Simulation summary

Crystal, Symmetry, System, Theory, Remark, Result, measured
Cu₄Ni, #87, -, r²SCAN, -, density 9.290 g/cm³; mean distance to the nearest neighbour 2.499 Å; lattice constant a 5.603 Å; lattice constant c 3.563 Å; mean distance from the Ni site to its 12 nearest neighbours 2.508 Å, -
Sc₃Se₂Te₂, #12, -, r²SCAN, -, formation energy -1.7 eV per atom, -
Mo₂Ni, #140, -, BEEF-vdW, without LO-TO splitting, highest zone-center phonon frequency 327 cm⁻¹, -
Al₂Au₂MgSr, #164, -, r²SCAN, without LO-TO splitting, highest zone-center phonon frequency 306 cm⁻¹, -
CO₂, #62, P = 2 GPa, r2SCAN+D3(BJ), without LO-TO splitting, highest zone-center phonon frequency 2428 cm⁻¹, "CO2 (alpha-CO2 (cubic), Pa-3): highest zone-centre phonon 2344 cm⁻¹ (film, 65 K, infrared transmission spectroscopy)"
F₂O₃Sr₂Ti, #129, -, GGA-PBEsol, -, lowest optical phonon at the zone centre (negative if imaginary) 51.12 cm⁻¹; mean electronic relative permittivity 3.695; long-wavelength refractive index (mean over directions) 1.922; birefringence (extraordinary less ordinary index) -0.169, -
PPt₅Si, #123, -, r²SCAN, -, density 16.46 g/cm³; mean distance to the nearest neighbour 2.523 Å; lattice constant a 3.884 Å; lattice constant c 6.919 Å; mean distance from the Pt site to its first shell of neighbours 2.731 Å, -
NaCl-type IRb, -, -, r²SCAN, -, volume 51 Å³ per atom, volume 49.47 Å³/atom (diffraction)
ordered ZnSe₀.₅Te₀.₅, #160, -, r²SCAN, -, density 5.466 g/cm³; mean distance to the nearest neighbour 2.504 Å; lattice constant a 4.170 Å; lattice constant c 20.41 Å; mean distance from the Zn site to its 4 nearest neighbours 2.555 Å, -
Al₂As₄Ba₂Ca, #12, -, sX-LDA, -, theoretical smallest direct gap 0.618 eV, -
O₄RbSe, #2, -, GGA-PBEsol, -, density 3.343 g/cm³; mean distance to the nearest neighbour 1.803 Å; lattice constant a 5.445 Å; lattice constant b 6.129 Å; lattice constant c 7.377 Å; mean distance from the Rb site to its 6 nearest neighbours 2.893 Å, -
Ba₂Ga₃Si, #191, -, r²SCAN, -, density of states within about 0.4 eV of the Fermi level 0.430 states/eV per atom; highest zone-centre vibration of the computed cell 311.8 cm⁻¹; energy of mixing from BaSi2 and BaGa2 in the P-3m1 structure -45.99 meV/atom, -